Simulation summary

compound; space group; system; expt.; method; remark; result
Tl2VSiO5; P4/nmm; -; -; r2SCAN; -; maximum local spin moment 1.000 μ_B
CdNiO2; Pmmm; on the lattice of MgNiO2; -; PBEsol+SOC; -; "maximum local spin moment 1.235 μ_B; highest atom-resolved orbital moment mL in absolute value 0.126 μ_B"
Mn2Fe3GaS8; R-3m; -; -; HSE06; -; maximum local spin moment 4.372 μ_B
antiperovskite FeCo3N; -; -; -; HSE12; -; maximum local spin moment 3.451 μ_B
Ba1 Fe1 La1 O6 Sr1; F-43m; -; -; r2SCAN; not the ground state; maximum local spin moment 2.658 μ_B
Cr1 Fe1 V2; Fm-3m; on the lattice of V2MoFe; -; PBEsol; -; "maximum local spin moment 0.000 μ_B; Poisson's ratio (Hill) 0.279; vL (polycrystal) 6.486 km s⁻¹; transverse acoustic velocity vT in polycrystalline form 3.588 km s⁻¹; Debye temperature ΘD from the average sound velocity 511.2 K"
Al1 Ca2 Cr1 F10; P-1; -; -; HSE06; -; maximum local spin moment 2.853 μ_B
Cd2 Fe1 Hg1 Te4; Pmm2; +2.25% uniaxial strain along [010], other dimensions held; -; BEEF-vdW; -; maximum local spin moment 3.233 μ_B
Mn1 Pt1; P4/mmm; -; ordered moment = 4.3 μB (for Mn, atomically ordered); MS-PBEl; -; maximum local spin moment 3.798 μ_B
C6H8Cl6Cu2N4; P-1; -1.6% biaxial strain in the (001) plane; -; SOGGA11; not the ground state; maximum local spin moment 0.537 μ_B
B2 Ba2 Mn1 O6; R-3m; -; -; OFR2; not the ground state; maximum local spin moment 4.490 μ_B
Br1 I5 Rb2 V1; I4mm; -; -; r2SCAN; -; maximum local spin moment 1.318 μ_B
La1 Mn1 O6 Sb1; P312; +2% biaxial strain in the (0001) plane, other dimensions held; -; PBEsol+U; -; maximum local spin moment 3.098 μ_B
Cr1 Rb1 Se2; R-3m; spins parallel; -; PBEsol+U; -; maximum local spin moment 3.209 μ_B
Fe7Pb7F34; C2/m; -; -; PBEsol0; not the ground state; maximum local spin moment 4.219 μ_B
Ca1 Mn2 O5; Pmmn; -; -; HSE06; not the ground state; maximum local spin moment 2.856 μ_B
NaMoIn2F6; I4/mmm; -; -; TPSSh; -; maximum local spin moment 2.534 μ_B
Co1 F3 K1; P4/mmm; -; ordered moment = 3.33 μB (powder, for Co, neutron diffraction); HSE06; -; maximum local spin moment 2.775 μ_B
Eu3Ir4Zn7; Immm; -; -; PBE+U; -; maximum local spin moment 6.710 μ_B
F2 Mn1 S6; C2/m; -; -; M11; -; maximum local spin moment 4.787 μ_B
Ba2 Mn1 O3; P-3m1; at 16 GPa; -; HSE03; -; maximum local spin moment 4.545 μ_B
cubic perovskite KMnCl3; -; -; KMnCl3 (β, Pnma): ordered moment = 3.78 μB (for Mn, spiral magnetic structure); PBEsol+U; -; maximum local spin moment 4.558 μ_B
Y2ZnMnO6; C2/m; spins ferromagnetic; -; mTASK; -; maximum local spin moment 3.119 μ_B
Ba1 Ir1 K2 O4; I-4m2; -; -; optB88-vdW; -; maximum local spin moment 1.515 μ_B